formula	space group	case	theory	remark	result	experimental value
Y3InSe6	Pnnm	-	r2SCAN	-	average volume per atom 24 Å³/atom	-
Li2MgHf2N4	R-3m	-	HSE06	-	calculated direct band gap 3.57 eV; calculated E_gap with SO coupling 2.50 eV	-
AgPd7S8	P2/m	(100) slab, slab: large	r2SCAN	-	E_ads(H) from r2SCAN -0.29 eV; E_ads(S) from r2SCAN -0.23 eV; r2SCAN-calculated ΔΔE_ads(H − S) -0.05 eV	-
tin(IV) sulfate	Pa-3	carriers: electrons	HSE06 with spin-orbit coupling where it matters, over all directions	-	electron band mass 0.38 m_e	-
NiWO4	P2/c	-	r2SCAN+U	-	average volume per atom 11 Å³/atom	volume 10.65 Å³/atom (diffraction)
Ni5Al4Se12	P2/m	-	r2SCAN+rVV10	the magnetic order is undecided	highest magnetic moment on any atom 1.12 Bohr magnetons; saturation magnetisation μ_0M_s 0.11 T; absolute DOS spin polarization at EF 100 %	-
TlCeSe2	R-3m	-	r2SCAN	-	density 6.58 g/cc; formation energy with respect to competing phases -35 meV/atom; cohesive energy 4.39 eV atom⁻¹	-
TlGaO2(OH)F·H2O	Cmc21	-	HSE06+D3	-	magnetic moment 0.0 μB/atom	-
Dy6OsO12	R-3	-	r2SCAN+rVV10, without spin-orbit coupling, averaged at 300 K, over all directions	-	⟨mh*⟩ 4.63 m_e	-
KCuIn2S4	I-42m	-	PBEsol	-	magnetic moment 0.0 μB/atom	-
SrZr4N5	C2/m	-	a learned potential, Reuss's bound at 300 K, on a structure that the potential relaxed and DFT didn't	-	bulk modulus in the Reuss approximation at 300 K computed with a machine-learned force field 206.9 GPa	-
MgZnAl4O8	R-3m	gap: G0W0, wavelength: 193, thickness: 500	r2SCAN	-	calculated Kane parameter Ep for the transition across the lowest direct bandgap 4.77 eV	-
BaW2O7	P-3	-	r2SCAN+rVV10	-	average volume per atom 15 Å³/atom	-
La4Ti26N39	P1	-	r2SCAN	-	highest magnetic moment on any atom 0.24 Bohr magnetons; saturation magnetisation μ_0M_s 0.00 T; energy change from FM to the most stable non-FM ordering -1 meV per magnetic atom	-
Fe2Co	P-3m1	-	r2SCAN	-	highest magnetic moment on any atom 3.02 Bohr magnetons; saturation magnetisation μ_0M_s 2.48 T; absolute DOS spin polarization at EF 2 %; energy change from FM to the most stable non-FM ordering 157 meV per magnetic atom	Fe2Co (phase not stated): saturation magnetisation 2.43 T (298 K, saturation induction, approximate composition)
CaCu5-type LaCu5	-	-	r2SCAN	-	average volume per atom 16 Å³/atom	-